Computed values

optB88-vdW run on ordered NbAs0.5P0.5 in No. 44, +3.6% shear strain between [100] and [010] (remark: doubtful) finished: density of states within about 0.2 eV of the Fermi energy = 0.202 states/eV per atom
PBE+D3 run on In2Ga3AlN6 in No. 6, +1.5% biaxial strain in the (001) plane finished: calculated E_gap = 0.54 eV
PET-MAD-S 1.6 (machine-learned potential) run on HfSi5N8 in I-4 finished: elastic constant C44 = 137.5 GPa, ν_H = 0.326
PBEsol run on MgZnSn2O6 in No. 146, +1.2% biaxial strain in the (0001) plane finished: V/N = 11.6 Å³/atom
PBE run on Lu3CuS3Te2 in No. 189, -1.5% biaxial strain in the (10-10) plane finished: CBM effective mass = 0.53 m_0
PW91 run on CsVBr3 in No. 194, spins ferromagnetic finished: largest atomic spin magnetic moment = 1.976 μ_B [expt.: CsVBr3 (CsNiCl3 type, P63/mmc): ordered moment = 1.87 μB (for V, neutron diffraction)]
HSE06 run on K2CuCl4 in No. 123, on the lattice of K2PdCl4 finished: largest atomic spin magnetic moment = 0.591 μ_B
r2SCAN run on AlB2-type HfB2 in P6/mmm, +0.8% uniaxial strain along [0001] finished: V/N = 9.9 Å³/atom [expt.: unstrained HfB2 (P6/mmm): volume = 9.90 Å³/atom (diffraction)]
MACE-MPA-0 (machine-learned potential) run on Hf2NbTi2C5 in No. 160, +0.75% biaxial strain in the (0001) plane finished: V/N = 11.5 Å³/atom
PET-OMat-S+D3(BJ) (machine-learned potential) run on WMoS4 in P-6m2 finished: V/N = 17.6 Å³/atom
PET-OMat-S (machine-learned potential) run on WAl3N4 in P2/m finished: lowest Γ-point phonon frequency excluding acoustic modes (imaginary reported as negative) = 99.17 1/cm
PBEsol run on BaCaVO4 in No. 107, -3% biaxial strain in the (100) plane finished: V/N = 12.7 Å³/atom
PBEsol run on cubic perovskite calcium hafnate in No. 221, at 3 GPa finished: unit-cell edge length a = 4.040 Å, mass per unit volume = 6.712 g cm⁻³, nearest-neighbor distance averaged over all atoms = 2.187 Å, min. O–1NN distance = 2.020 Å, maximum distance from O to its first-shell neighbors = 2.020 Å, (V − V_0)/V_0 = -1.609 %
r2SCAN run on Sc4AlInN6 in No. 6 (remark: doubtful: it includes the strain energy of another functional's geometry) finished: E_form = -1.60 eV per atom
PBE run on β-NaFeO2-type magnesium silicon nitride, +2% uniaxial strain along [100] finished: V/N = 10.9 Å³/atom
r2SCAN run on Nb2CN in No. 166, +1.6% uniaxial strain along [0001] finished: V/N = 11.2 Å³/atom